wurtzite zinc telluride (-2% uniaxial strain along [11-20]) was studied in HSE12s, where its effective mass of electrons equals 0.12 mₑ. Measurements on unstrained ZnTe (F-43m) find an electron mass of 0.13 m_e.

Within DFT (r2SCAN), SrCaSnP2 (space group Cmc21) is found to have an effective mass of electrons of 0.48 mₑ.

Within PBEsol+D3, monoclinic C$_{4}$H$_{9}$N$_{7}$ (space group #11) is found to have an effective mass of electrons of 2.25 mₑ.

Within TM, rhombohedral GaTlF$_{6}$ (space group #148) is found to have an effective mass of electrons of 0.53 mₑ.

Within optB86b-vdW, monoclinic Sn$_{4}$AtI$_{7}$ (space group #8) is found to have an effective mass of electrons of 0.30 mₑ.

monoclinic CaV$_{2}$O$_{6}$ (calcium metavanadate) (space group #12) (-1.5% uniaxial strain along [010]) was studied in MS0 (remark: doubtful), where its effective mass of electrons equals 6.36 mₑ.

monoclinic Sn$_{3}$STe$_{2}$ (space group #8) was studied in HISS (remark: doubtful), where its effective mass of electrons equals 0.16 mₑ.

Within MGGAC, rhombohedral C$_{4}$Cl$_{3}$CoO$_{4}$Pb (space group #146) is found to have an effective mass of electrons of 3.38 mₑ.

monoclinic C$_{7}$H$_{8}$Cl$_{2}$O$_{4}$ (space group #5) (at 2 GPa) was studied in rVV10 (remark: doubtful), where its effective mass of electrons equals 4.53 mₑ.

Within DFT (r2SCAN), rhombohedral Ca$_{2}$AuO$_{2}$Cl (space group #166) (+2% biaxial strain in the (0001) plane) is found to have an effective mass of electrons of 0.58 mₑ.

CdP2 (space group Pna21) (at 4 GPa) was studied in GLLB-SC, where its effective mass of electrons equals 0.51 mₑ.

Within DFT-PBEsol, monoclinic In$_{3}$Ga$_{2}$AlP$_{6}$ (space group #6) (+4.5% shear strain between [010] and [100]) is found to have an effective mass of electrons of 0.10 mₑ.

Within HSE12+SOC, monoclinic CsBe$_{2}$I$_{5}$ (space group #5) is found to have an effective mass of electrons of 0.42 mₑ.

Within DFT (r2SCAN), cubic Cs$_{2}$PbF$_{6}$ (space group #225) (on the lattice of Cs2SnF6) is found to have an effective mass of electrons of 1.12 mₑ.

Within rev-vdW-DF2, trigonal ZrSn$_{3}$S$_{8}$ (space group #156) is found to have an effective mass of electrons of 0.48 mₑ.

Within DFT-PBEsol, orthorhombic ordered Mg$_{0.2}$Hg$_{0.2}$Zn$_{0.6}$S (space group #44) is found to have an effective mass of electrons of 0.16 mₑ.